compound, symmetry, case, functional, remark, result, lab value
tungsten molybdenum aluminum nitride (WMoAl2N4), P3m1, "(11-20) face, t_film = 7.5 Å", hybrid DFT (HSE06), -, computed energy band gap 0.0 eV, -
Ba-Mg-Ag compound BaMg6Ag2, P4/mmm, "neutral Ag monovacancy (VAg), 36 atoms per supercell", hybrid DFT (HSE06), -, DOS within ~0.4 eV of EF 0.446 states/eV per atom, -
Yb-Hg compound YbHg, Pm-3m, "(110) face, t_film = 15.6 Å", DFT (r2SCAN), doubtful, DOS within ~0.2 eV of EF 2.215 states/eV per atom, -
Sc2ZrAl5, I4/mmm, "(100) surface, 10.2 Å film", mBEEF, -, DOS within ~0.2 eV of EF 0.471 states/eV per atom, -
barium copper indium sulfide (BaCu3InS4), Ama2, "Zn incorporated on the In sublattice (ZnIn), substitution level 1/4", r²SCAN+SOC, -, computed widest gap in the density of states around EF 1.285 eV; computed ε(lowest unoccupied) − ε(highest occupied) 0.000 eV, undoped BaCu3InS4 (Ama2): band gap = 2.02 eV (UV-vis diffuse reflectance)
inverse spinel nickel gallium oxide, Imma, "N incorporated on the O sublattice (NO) (next to 3 Ga and 1 Ni), substitution level 1/16", WC, not the ground state, cell spin magnetic moment 7 μB; largest atomic spin magnetic moment 1.555 μB, -
AuBr2ClK2Rb2, P2/m, -, DFT (PBEsol), -, "speed of sound (shear waves, polycrystal) 1.410 km/s; Debye characteristic temperature from elastic data 140.7 K", -
GaMoO4F, P4/nmm, "(100) surface, 16.9 Å film", DFT (r2SCAN), doubtful: it includes the strain energy of another functional's geometry, E_surf 0.5 J/m2, -